- CsNaSeF6 [P312], +1% biaxial strain in the (0001) plane: LDA volume 19.1 A^3/atom
- FeSbO4 [Cmmm]: HSE06 volume 11.1 A^3/atom
- Ca3S2Te [P-3m1], biaxially strained by -1.5% in the (0001) plane: r²SCAN+D4 volume 25.4 A^3/atom
- Si2GeSn [P-4m2]: GGA-PBEsol volume 24.0 A^3/atom
- TiGeO4 [Pmma], 2 + 2 superlattice: PET-MAD-S 1.6 (machine-learned potential) volume 10.9 A^3/atom
- BiGaSe2Te [P21/m], at a pressure of 3 GPa: r²SCAN+D3(BJ) volume 25.8 A^3/atom
- InSn [P4/mmm], at a pressure of 4 GPa: HSE06 volume 25.3 A^3/atom
- GeS2 [P21]: GGA-PBEsol volume 24.3 A^3/atom; vs experimental value: GeS2 (I-42d): volume = 22.88 Å³/atom (diffraction)
- CdHgC4N4Se3S [P1]: r²SCAN volume 22.4 A^3/atom
- SrNi2As2 [I4/mmm], biaxially strained by +1.5% in the (100) plane: r²SCAN volume 18.6 A^3/atom
- BaTiV2O8 [C2/m]: r²SCAN volume 15.3 A^3/atom
- Hf2ZrN [Cmmm]: r²SCAN volume 17.6 A^3/atom
- YInSe2 [R-3m]: r²SCAN volume 28.6 A^3/atom
- ScNaTe2 [R3m]: HSE06 volume 32.1 A^3/atom
- MgNiCuZn [F-43m], at 5 GPa: GGA-PBEsol volume 12.4 A^3/atom
- SnPt2Se6 [P-3m1], at a pressure of 8 GPa: r²SCAN+D3(BJ) volume 19.7 A^3/atom